| Crystal | Symmetry | Method | V/N [Å³/atom] | measured |
|---|---|---|---|---|
| Nb$_2$FeB$_2$ (niobium iron boride) | P4/mbm | r²SCAN | 11.4 | - |
| BaPdTlPb | Cmc21 | r²SCAN | 28.7 | - |
| intermetallic CaScPd$_2$ | P4/mmm | r²SCAN | 19.7 | - |
| intermetallic Zr$_2$Rh$_2$Ag | P4/mbm | r²SCAN | 18.1 | - |
| intermetallic ScZr$_3$Ru$_4$ | R$\bar{3}$m | r²SCAN | 17.1 | - |
| CuCs$_4$Ge$_2$O$_7$ | P$\bar{1}$ | r²SCAN+U | 22.1 | - |
| intermetallic CuAu$_6$In$_2$ | P4$_2$/mnm | r²SCAN | 17.6 | - |
| Cs$_4$Pb$_3$F$_{10}$ (cesium lead fluoride) | I4/mmm | r²SCAN | 23.5 | - |
| SrPd4CuSn2 | R-3m | r²SCAN | 19.5 | - |
| intermetallic BaLa$_3$ | R$\bar{3}$m | r²SCAN | 42.8 | - |
| intermetallic FeCo$_6$ | I4/mmm | r²SCAN | 11.1 | - |
| HgAc$_2$IO$_8$ | C2/m | r²SCAN | 16.4 | - |
| RbKAuAs (rubidium potassium gold arsenide) | Ama2 | r²SCAN+rVV10 | 30.3 | - |
| TlAsBr$_3$ | C2/m | r²SCAN+rVV10 | 36.4 | - |
| intermetallic Ca$_2$PdAl$_7$ | P$\bar{4}$m2 | r²SCAN | 20.2 | - |
| intermetallic RhIr$_2$ | P4/mmm | r²SCAN | 14.0 | - |
| Rb$_2$O$_2$Br$_2$ | P$\bar{3}$m1 | r²SCAN+rVV10 | 33.5 | - |
| intermetallic Rh$_2$TaSn | I4/mmm | r²SCAN | 16.1 | - |
| rubidium tetrathiomolybdate (Rb$_2$MoS$_4$) | Pnma | r²SCAN+rVV10 | 29.5 | volume = 30.18 Å³/atom (293 K, diffraction) |
| Sc2ZnIn2 | Amm2 | r²SCAN | 20.8 | - |
| HgNa$_2$Ge$_2$S$_6$ | Cc | r²SCAN | 24.5 | - |
| intermetallic Ag$_5$Au$_6$Zn | C2/m | r²SCAN | 17.1 | - |
| K$_4$La$_3$CeS$_8$ (potassium lanthanum cerium sulfide) | R$\bar{3}$m | r²SCAN+rVV10 | 28.5 | - |
| intermetallic Zr$_2$PdAu | P4/mmm | r²SCAN | 18.8 | - |
| Ni$_2$AsSe$_3$ | P$\bar{3}$m1 | r²SCAN+rVV10 | 17.4 | - |
| intermetallic Pd$_6$CuGa$_5$ | P2/m | r²SCAN | 14.2 | - |
| TiVWCr | F-43m | r²SCAN | 14.3 | - |
| Ag$_3$MnCr$_2$Se$_6$ (silver manganese chromium selenide) | C2/m | r²SCAN | 20.0 | - |
| Hf2Cr3Co | C2/m | r²SCAN | 15.2 | - |
| Sr2Pd6AsTe | Pmmn | r²SCAN | 21.5 | - |
| RbYI4 | C2/c | r²SCAN+rVV10 | 55.2 | - |
| CrThO$_{10}$I$_2$ | P2$_1$2$_1$2$_1$ | r²SCAN | 15.0 | - |